According to MACE-MPA-0 (machine-learned potential), half-Heusler IrHfAs has a lowest optical phonon at the zone centre (negative if imaginary) of 153.7 cm⁻¹.

At the HISS level, the La-Ag-In compound La$_{2}$AgIn$_{3}$ [P3m1, no. 156] shows a lowest optical phonon at the zone centre (negative if imaginary) of 74.99 cm⁻¹.

According to r²SCAN, Sc$_{4}$Sb$_{3}$Se [Pm$\bar{3}$m, no. 221] has a density of 5.318 g/cm³, a mean distance to the nearest neighbour of 2.899 Å, a lattice constant a of 5.798 Å and a mean distance from the Sb site to its 6 nearest neighbours of 2.899 Å.

At the r²SCAN level, Sc4PdAg3 [P4/mmm] shows a density of states within about 0.2 eV of the Fermi level of 0.728 states/eV per atom.

At the r2SCAN-L level, ytterbium silver ruthenium silicide (YbAgRuSi$_{2}$) [F222, no. 22] (remark: 4f levels left out) shows a calculated band gap of 0.00 eV.

At the Tersoff (force field) level, ordered Ge$_{0.6}$Si$_{0.4}$ [R$\bar{3}$m, no. 166] ((0001) plane strained biaxially by +3%) shows a volume of 22.6 Å³/atom.

According to rev-vdW-DF2, scheelite-type VLuO$_{4}$ (at 10 GPa) has a volume of 10.8 Å³/atom. As measured, VLuO4 (I41/amd) at ambient pressure has a volume of 12.80 Å³/atom (298 K, diffraction).

At the HISS level, rutile SnO$_{2}$ (-0.8% strain applied along the [110] axis) shows a calculated smallest direct gap of 4.444 eV, an energy relative to the unstrained cell of 0.968 meV/atom and a uniaxial stress, positive in tension of -3.311 GPa. Measurements on unstrained SnO2 (tetragonal, P42/mnm) find a band gap of 3.6 eV.

According to PET-OMat-S (machine-learned potential), the V-Pt compound V$_{2}$Pt$_{3}$ [I4/mmm, no. 139] has a bulk modulus of 222 GPa.

At the LDA level, GeSi [P4/nmm] (on the lattice of PdSi) shows a density of states within about 0.4 eV of the Fermi level of 0.347 states/eV per atom.

At the r²SCAN level, the Mg-Pd-In compound Mg$_{2}$Pd$_{3}$In [R$\bar{3}$m, no. 166] shows a lowest optical phonon at the zone centre (negative if imaginary) of -42.46 cm⁻¹.

At the rVV10 level, Sn2Se3 [R-3m] shows a bulk modulus of 40 GPa.